Calculated properties

r²SCAN run on LuLaRu6Si4 [P6/mmm], at 4.5 GPa finished: mean atomic volume = 15.8 Å^3/atom
PBE run on MoCr2Pb6 [C222, no. 21] (remark: not the ground state; doubtful) finished: mean atomic volume = 25.0 Å^3/atom
PBEsol+D3(BJ) run on beta-gallium(II) sulfide [P63/mmc, no. 194] finished: mean atomic volume = 20.6 Å^3/atom; vs measured: volume 21.57 Å³/atom (diffraction)
PBEsol+D3 run on MgZnO2 [R-3m], +2% uniaxial strain along [0001] finished: mean atomic volume = 9.5 Å^3/atom
PBE+D2 run on V2CN [P4/mmm], -2.4% biaxial strain in the (110) plane finished: mean atomic volume = 8.4 Å^3/atom
PET-OMat-S (machine-learned potential) run on Sr2ZrHfO6 [I4/m, no. 87] finished: mean atomic volume = 14.0 Å^3/atom
r²SCAN run on Pb2Si [Imm2, no. 44], [100] axis strained uniaxially by -0.75% finished: mean atomic volume = 33.5 Å^3/atom
LDA run on B8 aluminium phosphide finished: mean atomic volume = 15.6 Å^3/atom
PBE run on CaF2-type platinum dialuminide finished: mean atomic volume = 17.7 Å^3/atom; vs measured: volume 17.20 Å³/atom (diffraction)
LDA run on CuAu-I Al0.5Ga0.5As, [100] axis strained uniaxially by +1% finished: mean atomic volume = 22.2 Å^3/atom
r²SCAN run on In3BN4 [P3m1, no. 156] finished: mean atomic volume = 13.3 Å^3/atom
r²SCAN run on ordered Hg0.5Zn0.5Al3 [P4/mmm, no. 123], -1.2% equibiaxial strain in (110) finished: mean atomic volume = 16.4 Å^3/atom
PET-OMat-S (machine-learned potential) run on Ti2AlO4 [Fd-3m, no. 227], external pressure of 12 GPa finished: mean atomic volume = 9.9 Å^3/atom
SevenNet-0 (machine-learned potential) run on Cd2TiGeO6 [R3, no. 146], +1% equibiaxial strain in (0001) finished: mean atomic volume = 12.2 Å^3/atom
PET-MAD-S 1.6 (machine-learned potential) run on CsPbSnBr5 [Fmmm] finished: mean atomic volume = 35.5 Å^3/atom
SevenNet-l3i5 (machine-learned potential) run on K8LiAlP4 [C2/m, no. 12], +1.5% equibiaxial strain in (010) finished: mean atomic volume = 37.9 Å^3/atom